Calculated properties

| Formula | Symmetry | Case | Method | Remark | Result | expt. |
|---|---|---|---|---|---|---|
| TlGaSSe | P63mc, #186 | +3.6% biaxial strain in the (0001) plane | rVV10 | - | lowest optical-branch frequency at the BZ center (negative for an imaginary mode) 16.67 cm-1 | - |
| α-mercury sulfide | - | +1.5% uniaxial strain along [0001] | r²SCAN+D3(BJ) | - | avg. transverse strain ε_T -0.498 % | - |
| TaTiV2N4 | Pmm2, #25 | - | DFT-PBEsol | - | Θ_D (elastic) 802.0 K | - |
| Bi2Te2O7 | C2/m | -1% uniaxial strain along [100] | LAK | - | calculated smallest direct gap 3.562 eV | - |
| TiMo | I4/mmm | on the lattice of TiNb | HISS | - | calculated E_g 0.00 eV | - |
| Bi3SbS4Te2 | Cm, #8 | - | r²SCAN+D3(BJ) | - | enthalpy of formation -0.39 eV atom⁻¹ | - |
| strontium gallate | Pnma, #62 | - | hybrid DFT (HSE06) | - | crystallographic density D_x 6.303 g/cm³; average nearest-neighbor distance ⟨d_NN⟩ 2.061 Å; a 9.381 Å; length of lattice vector b 3.021 Å; unit cell dimension c 10.82 Å; average distance from the Ga site to its 6 nearest neighbors 2.030 Å | - |
| L12 Pt3Ag | Pm-3m, #221 | +2% uniaxial strain along [110] | DFT-PBEsol | - | V/N 15.4 Å³ per atom | unstrained Pt3Ag (Pm-3m): volume = 14.83 Å³/atom (diffraction) |
| Mg2HgSn | Fm-3m, #225 | - | vdW-DF2 | - | enthalpy of formation -0.03 eV atom⁻¹ | - |
| Bi2O2Te | I4/mmm | -1.6% biaxial strain in the (110) plane | hybrid DFT (HSE06) | - | lowest optical-branch frequency at the BZ center (negative for an imaginary mode) 32.14 cm-1 | - |
| RaPbSO6 | P312, #149 | - | DFT (LDA) | - | calculated smallest direct gap 1.425 eV | - |
| Sn2Sc2Se5 | P-3m1 | - | rVV10 | without LO-TO splitting | highest-frequency Γ mode without LO–TO splitting 248 cm-1 | - |
| NbPtS2Se2 | P-3m1 | - | r²SCAN+D3(BJ) | - | V/N 20.8 Å³ per atom | - |
| WTiV2C4 | Pmm2, #25 | - | hybrid DFT (HSE06) | - | calculated E_g 0.00 eV | - |
| IrPtCuAl | F-43m, #216 | - | hybrid DFT (HSE06) | - | calculated E_g 0.00 eV | - |
| NbPt2 | I4/mmm | - | DFT (LDA) | without LO-TO splitting | highest-frequency Γ mode without LO–TO splitting 184 cm-1 | - |
| In3GaP3Sb | R3m, #160 | - | PBE0 | - | calculated smallest direct gap 1.371 eV | - |
| corundum-type vanadium sesquioxide | R-3c, #167 | +2.4% uniaxial strain along [0001], other dimensions held | hybrid DFT (HSE06) | - | largest local spin magnetic moment μ_spin 1.685 Bohr magnetons; strain energy E_s 6.573 meV per atom; axial stress under uniaxial loading (tensile positive) 8.521 GPa | unstrained V2O3 (R-3c): ordered moment = 1.2 μB (for V) |
| TiMo6 | R-3m, #166 | - | PET-OMat-S (machine-learned potential) | - | V/N 15.8 Å³ per atom | - |
| NbPt2S5Se | P3m1, #156 | - | PBEsol+DMFT | - | max. long-lived d moment (PM state) 0.212 Bohr magnetons; largest instantaneous d-electron local moment 1.696 Bohr magnetons; ratio of the quasiparticle effective mass to the band mass 1.144 | - |
| HfTiN2O | I4mm | - | DFT (LDA) | - | calculated smallest direct gap 1.293 eV | - |
| In2Au4AsBi | Fmmm, #69 | on the lattice of In2Au4SbBi | HISS | doubtful: it relaxed to a cell whose proportions differ from the given one's by over 8% | near-Fermi-level density of states (DOS, window half-width ≈ 0.2 eV) 0.321 states/eV per atom | - |
| CsRbCd2As2 | P-3m1, #164 | - | r²SCANh | - | calculated E_g 0.61 eV | - |
| MgHg2WN4 | I-42m | - | PET-MAD-S 1.6 (machine-learned potential) | - | V/N 15.0 Å³ per atom | - |
| CoPtSe4 | P2/m, #10 | +3% uniaxial strain along [010], other dimensions held | rVV10 | - | near-Fermi-level density of states (DOS, window half-width ≈ 0.2 eV) 0.378 states/eV per atom; strain energy E_s 8.262 meV per atom; axial stress under uniaxial loading (tensile positive) 4.275 GPa | - |
| Rb2SnBrI3 | Immm, #71 | on the lattice of Cs2SnBrI3 | hybrid DFT (HSE06) | - | calculated E_g 1.40 eV | - |
| SnGeSi | P-3m1 | +1.8% shear strain between [11-20] and [1-100] | DFT (r2SCAN) | - | average nearest-neighbor distance ⟨d_NN⟩ 2.462 Å; shortest bond length from Ge to its first coordination sphere 2.400 Å; maximum distance from Ge to its first-shell neighbors 2.597 Å | - |
| Hf3V2CN4 | P3m1 | - | DFT-PBEsol | - | near-Fermi-level density of states (DOS, window half-width ≈ 0.2 eV) 0.649 states/eV per atom; spin polarization near E_F -9.49 %; largest local spin magnetic moment μ_spin 0.229 Bohr magnetons | - |
| Ti6ZnAl | Pm-3, #200 | - | PET-OMAD-S (machine-learned potential) | - | enthalpy of formation -0.18 eV atom⁻¹ | - |
| LiCo2GaSe4 | I-42m, #121 | - | PBEsol+U | - | largest local spin magnetic moment μ_spin 2.465 Bohr magnetons | - |
| Sn2GeSi5 | P3m1, #156 | +0.8% biaxial strain in the (0001) plane | DFT (r2SCAN) | - | near-Fermi-level density of states (DOS, window half-width ≈ 0.2 eV) 0.046 states/eV per atom; strain energy E_s 1.615 meV per atom; average in-plane normal stress (+ tensile, − compressive) 1.366 GPa | - |
| Ti3InZn2 | P4/mmm | - | hybrid DFT (HSE06) | - | calculated E_g 0.00 eV | - |